rVV10 gives HfZrPtTe6 (P3m1) a K0 of 35 GPa.

rSCAN predicts that ordered Ba₀.₅Sr₀.₅Cu (P4/mmm, No. 123) (remark: doubtful: it includes the strain energy of another functional's geometry) has a heat of formation of 0.11 eV/atom.

SCAN+rVV10 gives ZrTi2N3 (R32) an electronic density of states near the Fermi level (within about 0.4 eV) of 0.336 states/eV per atom.

PET-OMAD-S (machine-learned potential) predicts that NbW (Cmme) (remark: without LO-TO splitting) has an ω_max(Γ) of 213 1/cm.

GFN1-xTB (tight binding) gives As₂Ga₄PSb (I4̄, No. 82) (uniaxially strained by -3% along [110]) a strain energy of 6.046 meV atom⁻¹ and a σ (uniaxial, tension positive) of -2.688 GPa.

HSEsol gives the Ba-Au compound BaAu₃ (R3̄m, No. 166) a V/N of 25.7 Å³/atom.

rVV10 gives the aluminum telluride Al₂Te₅ (Cmc2₁, No. 36) (biaxially strained by -1% in the (001) plane) (remark: without LO-TO splitting) an ω_max(Γ) of 361 1/cm.

GGA-PBEsol gives the lead cadmium zinc selenide PbCdZn₆Se₈ (P4̄2m, No. 111) a V/N of 24.8 Å³/atom.

HSE gives the Ta-Co compound Ta₂Co (I4/mcm, No. 140) a V/N of 15.2 Å³/atom. Experiment gives Ta2Co (I4/mcm) a volume of 15.49 Å³/atom (diffraction).

HSE predicts that I₂O₂Pb₂Sr (C2/m, No. 12) has a calculated lowest direct bandgap of 3.454 eV.

PBEsol+D3 gives the sodium gold hydride Na₂AuH₅ (I4mm, No. 107) a minimum optical phonon frequency ω_min at the Γ point (imaginary modes negative) of 126.3 1/cm.

r²SCAN predicts that the calcium gold tin germanide CaAu₃SnGe (P6̄m2, No. 187) has a heat of formation of -0.23 eV/atom.

r²SCAN gives SrSnTeO6 (P312) (remark: without LO-TO splitting) an ω_max(Γ) of 686 1/cm.

GGA-PBEsol gives the radium sulfide RaS₂ (C2/c, No. 15) (biaxially strained by +0.8% in the (001) plane) a minimum optical phonon frequency ω_min at the Γ point (imaginary modes negative) of 51.37 1/cm.

PET-MAD-S 1.6 (machine-learned potential) predicts that the lead magnesium sulfide Pb₄MgS₅ (R3̄m, No. 166) has a V/N of 24.9 Å³/atom.

TPSS predicts that GeInSb (P2₁3, No. 198) (remark: doubtful: it includes the strain energy of another functional's geometry) has a heat of formation of 0.21 eV/atom.

PET-MAD-S 1.6 (machine-learned potential) gives the magnesium cadmium zinc oxide MgCdZnO₃ (P3m1, No. 156) a V/N of 13.2 Å³/atom.

GGA-PBEsol predicts that cubic strontium difluoride (Fm3̄m, No. 225) (applied [001]–[110] shear of +4.5%) has a strain energy of 2.928 meV atom⁻¹ and a shear component of the stress tensor of 1.409 GPa.

HSE gives tetragonal AGS (biaxially strained by -3% in the (110) plane) a calculated band-gap energy of 2.34 eV. Experiment gives unstrained AgGaS2 (I-42d) a band gap of 2.7 eV.

optPBE-vdW predicts that the praseodymium gold germanide PrAuGe (P6₃mc, No. 186) has a heat of formation of -0.88 eV/atom.

BEEF-vdW predicts that SrMgSn2Al (I-4m2) has an electronic density of states near the Fermi level (within about 0.2 eV) of 0.337 states/eV per atom, an isotropically averaged Drude plasma energy of 4.181 eV, an ωp (basal plane) of 3.257 eV, a free-carrier plasma energy in the c direction of 5.588 eV, a ρ0λ averaged over transport directions of 23.30 10⁻¹⁶ Ω m² and a basal-plane ρλ of 34.58 10⁻¹⁶ Ω m².

GGA-PBEsol predicts that AlAsInP (P3m1, No. 156) has a minimum optical phonon frequency ω_min at the Γ point (imaginary modes negative) of 57.70 1/cm, a directionally averaged lattice thermal conductivity κL at 300 K of 30.09 W/m-K, a lattice thermal conductivity κ⊥ (normal to c) at 300 K of 31.32 W/m-K, a lattice thermal conductivity in the c direction at 300 K of 27.64 W/m-K and an average lattice thermal conductivity of the isotopically pure crystal at 300 K of 30.17 W/m-K.

GGA-PBEsol gives BCaGe₂Ru₂ (P4/mmm, No. 123) an electronic density of states near the Fermi level (within about 0.2 eV) of 0.361 states/eV per atom, a GH of 85.96 GPa, an E_VRH of 216.1 GPa, an elastic stiffness constant C11 of 352.9 GPa, an elastic stiffness constant C12 of 92.56 GPa and an elastic stiffness constant C13 of 56.10 GPa.

PET-OMat-S (machine-learned potential) gives MgC₂ (magnesium dicarbide) (P4₂/mnm, No. 136) a V/N of 12.9 Å³/atom.